## GeP2Se6 (R3)
DFT-HSE06 results
calculated minimum direct energy gap: 1.17 eV
calculated band gap in the presence of spin-orbit coupling: 1.00 eV

## Al2SrP2 (P63/mmc)
DFT-HSE06 results
calculated minimum direct energy gap: 2.04 eV
calculated band gap in the presence of spin-orbit coupling: 0.68 eV

## Na2Er2HfS6 (C2/m)
DFT-HSE06 results
remark: 4f levels left out
calculated minimum direct energy gap: 3.29 eV
calculated band gap in the presence of spin-orbit coupling: 2.83 eV
calculated direct band gap with SOC: 3.27 eV

## C10H10Cl2N2O2 (P21)
DFT-HSE06 results
calculated minimum direct energy gap: 3.13 eV
calculated band gap in the presence of spin-orbit coupling: 3.13 eV

## Eu4OCl6 (P63mc)
r²SCAN+rVV10 results
calculated minimum direct energy gap: 1.32 eV

## RuBaO4Br (C2/m)
DFT-HSE06 results
calculated minimum direct energy gap: 0.93 eV

## β-diarsenic tritelluride (R-3m)
GW (G0W0@HSE06) results
calculated minimum direct energy gap: 0.45 eV
quasi-particle pole strength at the valence band top: 0.77
Z_CBM: 0.78
calculated band gap in the presence of spin-orbit coupling: 0.32 eV
calculated direct band gap with SOC: 0.35 eV
experiment: As2Te3 (C2/m): band gap 1.0 eV (298 K)

## Tl3ScB2O6 (P-3m1)
DFT-r2SCAN results
calculated minimum direct energy gap: 2.85 eV
calculated band gap in the presence of spin-orbit coupling: 2.38 eV

## CaAl2S4 (Cccm)
DFT-HSE06 results
calculated minimum direct energy gap: 4.88 eV
calculated band gap in the presence of spin-orbit coupling: 4.84 eV
experiment: CaAl2S4 (Fddd): band gap 4.63 eV (single crystal, 300 K, optical energy gap)

## Hg2BaF8 (I422)
DFT-HSE06 results
calculated minimum direct energy gap: 2.38 eV
calculated band gap in the presence of spin-orbit coupling: 2.27 eV

## LaPb2RbBr8 (P2/m)
DFT-HSE06 results
calculated minimum direct energy gap: 3.82 eV
calculated band gap in the presence of spin-orbit coupling: 3.25 eV
calculated direct band gap with SOC: 3.25 eV

## Rb5As2Br2 (Cmce)
DFT-HSE06 results
calculated minimum direct energy gap: 0.70 eV

## CoCs2TeO6 (C2/m)
DFT-HSE06 results
calculated minimum direct energy gap: 3.12 eV
calculated band gap in the presence of spin-orbit coupling: 2.88 eV

## MgCe2K3S6 (C2/m)
DFT-HSE06 results
calculated minimum direct energy gap: 0.18 eV

## TcFr3O4 (Pmn21)
DFT-HSE06 results
calculated minimum direct energy gap: 1.52 eV

## IrPdF6 (P-31c)
DFT-HSE06 results
calculated minimum direct energy gap: 2.03 eV